{"formula": "1T-platinum ditelluride", "case": "uniaxial strain ∥ [11-20]: -1%", "xc": "HSE06", "calculated energy band gap [eV]": 0.00, "expt.": "PtTe2 (layered 1T, P-3m1): band gap = 0.5 eV (monolayer, scanning tunneling spectroscopy)"}
{"formula": "Sn3Pb3SeS5", "sg": "Cm", "case": "-1.5% isotropic strain within the (100) plane", "xc": "r²SCANh", "calculated energy band gap [eV]": 0.97}
{"formula": "InPd2Au3", "sg": "P-6m2", "xc": "r2SCAN", "calculated energy band gap [eV]": 0.00}
{"formula": "Ge3SnTe4", "sg": "R-3m", "xc": "HSE06", "calculated energy band gap [eV]": 0.34}
{"formula": "InAuTi", "sg": "P63/mmc", "xc": "LDA", "calculated energy band gap [eV]": 0.00}
{"formula": "lutetia", "sg": "C2/m", "xc": "PBEsol", "calculated energy band gap [eV]": 3.74, "expt.": "Lu2O3 (Ia-3): band gap = 5.5 eV"}
{"formula": "PtPdH6", "sg": "R-3", "case": "(10-10)-plane biaxial strain: +1.6%, cell clamped out of plane", "xc": "r2SCAN", "calculated energy band gap [eV]": 0.00}
{"formula": "gamma-cesium lead triiodide", "sg": "Pnma", "case": "+1% isotropic strain within the (001) plane", "xc": "r2SCAN", "calculated energy band gap [eV]": 2.85}